Computed values

r2SCAN+rVV10 run on DySi3O (P-3m1) finished: V/N = 18 Å³ per atom
DFT-r2SCAN run on fergusonite LaNbO4 (C2/c) finished: V/N = 14 Å³ per atom [measured: volume 13.95 Å³/atom (diffraction)]
DFT-r2SCAN run on LaY2Mg (R-3m) finished: V/N = 32 Å³ per atom
DFT-r2SCAN run on ZnB4P4 (R3m) finished: V/N = 12 Å³ per atom